{"compound": "tetragonal Sc2BiSb (scandium bismuth antimonide)", "space_group": "P4/mmm", "method": "DFT (PBEsol)", "G_Hill [GPa]": 34.29, "Young's modulus E in the Hill approximation [GPa]": 88.06, "highest Gamma-point phonon wavenumber of the calculated cell [1/cm]": 212.2, "mixing enthalpy with respect to Fm-3m ScSb and Fm-3m ScBi [meV/atom]": 5.154, "ν (Hill average)": 0.284, "longitudinal acoustic velocity (polycrystalline average) [km s⁻¹]": 4.063}
{"compound": "tetragonal Ru-Ir-Cu-Al compound RuIrCuAl", "space_group": "P4mm", "method": "r2SCAN meta-GGA", "mean density of states in a window of roughly ±0.2 eV centred on EF [states/eV per atom]": 0.799, "⟨vF⟩ [10⁵ m/s]": 2.892, "G_Hill [GPa]": 104.5, "Young's modulus E in the Hill approximation [GPa]": 272.7, "single-crystal elastic constant C11 [GPa]": 343.1, "single-crystal elastic constant C12 [GPa]": 166.8}
{"compound": "α-molybdenum diboride", "expt.": "MoB2 (phase not stated): Young's modulus = 569 GPa", "method": "DFT (PBEsol)", "mean density of states in a window of roughly ±0.2 eV centred on EF [states/eV per atom]": 0.485, "⟨vF⟩ [10⁵ m/s]": 6.501, "G_Hill [GPa]": 176.3, "Young's modulus E in the Hill approximation [GPa]": 446.9, "single-crystal elastic constant C11 [GPa]": 620.0, "single-crystal elastic constant C12 [GPa]": 144.3}
{"compound": "beta-silicon carbide", "system": "-2.4% strain applied along the [110] axis", "expt.": "unstrained SiC (3C, F-43m): hole mass = 0.45 m_e", "method": "r2SCAN meta-GGA", "hole effective mass (harmonic mean over directions) [mₑ]": 0.491, "energy difference ΔE with respect to the unstrained lattice [meV/atom]": 9.435, "uniaxial stress σ (positive in tension) [GPa]": -12.42}
{"compound": "tetragonal Mg3S2Se", "space_group": "I-4m2", "method": "DFT (PBEsol)", "computed band gap Eg [eV]": 2.9}
{"compound": "KBiS2", "space_group": "R-3m", "expt.": "KBiS2 (alloy, Fm-3m): band gap = 1.23 eV (diffuse reflectance)", "method": "WC", "computed smallest valence-to-conduction band gap at the same k-point [eV]": 1.689}
{"compound": "trigonal PbAs2O6", "space_group": "P-31m", "system": "with the lattice vectors of PbSb2O6", "method": "HSE03", "computed smallest valence-to-conduction band gap at the same k-point [eV]": 2.145}
{"compound": "cubic Li-Rh-In compound LiRhIn2", "space_group": "Fm-3m", "method": "DFT (PBEsol)", "remark": "without LO-TO splitting", "maximum zone-center phonon frequency (no LO-TO splitting) [1/cm]": 341}